Calculated properties

compound, space group, theory, incompressibility [GPa], expt.
AlSn2Ge2, I-4, r²SCAN+rVV10, 55, -
NaCaLa2Rh4O12, Pm, r²SCAN, 185, -
Cu3VTeS3, R3m, r²SCAN, 45, -
Rb4SnO4, P212121, r²SCAN, 29, -
W2MoTc, Fm-3m, PBEsol, 315, -
Tl2TeCl6, Fm-3m, r²SCAN+rVV10, 23, -
pyrite-type stannic oxide, Pa-3, r²SCAN+rVV10, 235, "bulk modulus = 246 GPa (powder, multi-anvil X-ray diffraction)"
BiFeO4, I41md, r²SCAN+U, 169, -
lithium indium telluride, P-4m2, r²SCAN+rVV10, 30, -
rock salt calcium telluride, Fm-3m, r²SCAN, 40, bulk modulus = 41.8 GPa (high-pressure X-ray diffraction)
TiNi2Zn, Fm-3m, r²SCAN, 179, -
CaYHf2N4, Imma, r²SCAN, 206, -
Al2CS, I-42d, r²SCAN, 121, -
SrLu3AlSiO9, P21/c, r²SCAN, 138, -
Sr3Ti3O8, Pmmm, r²SCAN, 162, -
MgAl4S7, F-43m, r²SCAN, 60, -